Simulation summary

crystal, space group, case, measured, theory, remark, result
MnNi3Ga2, P-3m1, -0.75% biaxial strain in the (0001) plane, -, r²SCAN, -, magnetization M 0.8 μB per atom
CsSnP (cesium tin phosphide), #160, -, -, MACE-MPA-0 (machine-learned potential), -, bulk modulus 27 GPa
Sr2Ta2O7 (strontium tantalum oxide), #12, lattice parameters set to Ca2Ta2O7 values, -, r²SCAN, -, average nearest-neighbor distance ⟨dNN⟩ 1.929 Å; mean distance between the strontium site and the 6 closest atoms 2.383 Å
ZrMoS2Te2, #187, -, -, r²SCAN, doubtful: it includes the strain energy of another functional's geometry, E_f -1.0 eV/atom
In2Al4Se3S3, #8, -, -, rVV10, -, E_f -0.7 eV/atom
AlAsS3Se, #1, -, -, DD-RSH-CAM, -, calculated minimum direct energy gap 3.135 eV
Cr-Co compound CrCo8, #139, -, -, PBEsol, doubtful, average volume per atom 10 Å³ per atom
WPdPt, Cmcm, +3.6% biaxial strain in the (100) plane, -, r²SCAN, -, unit-cell parameter a 2.689 Å; b 15.14 Å; c lattice constant 4.650 Å; mass density 17.03 g cm⁻³; average nearest-neighbor distance ⟨dNN⟩ 2.689 Å; shortest center-to-vertex distance in the W coordination polyhedron 2.689 Å
MgC2 (magnesium carbide), #136, -, -, LDA, without LO-TO splitting, highest-frequency Γ mode without LO–TO splitting 1962 cm-1
TaTiC2 (tantalum titanium carbide), #59, -, -, r²SCAN, -, E_f -1.0 eV/atom
Cd2HgSeTe2, #44, -, -, PBEsol, doubtful: it relaxed to a cell whose proportions differ from the given one's by over 8%, average volume per atom 32 Å³ per atom
SrIn2O4, Pnma, -, volume 13.10 Å³/atom (diffraction), MACE-MPA-0 (machine-learned potential), -, average volume per atom 14 Å³ per atom
Mn2SnSe4 (manganese tin selenide), #65, -, -, PBEsol, -, softest optical mode frequency at q = 0 (negative if unstable) 59.75 cm-1
CrB2 (chromium boride), #166, lattice parameters set to MoB2 values, -, LDA, -, density of states N(E) averaged over approximately EF ± 0.2 eV 0.547 states/eV per atom
AuBi3O6 (gold bismuth oxide), #10, -, -, LDA, doubtful: it includes the strain energy of another functional's geometry, E_f -1.3 eV/atom
Sr2CuRuFe2Si4, C222, -, -, PBEsol, doubtful, density of states N(E) averaged over approximately EF ± 0.2 eV 0.673 states/eV per atom; spin polarisation near the Fermi level -3.96 %; maximum local spin moment 1.193 Bohr magnetons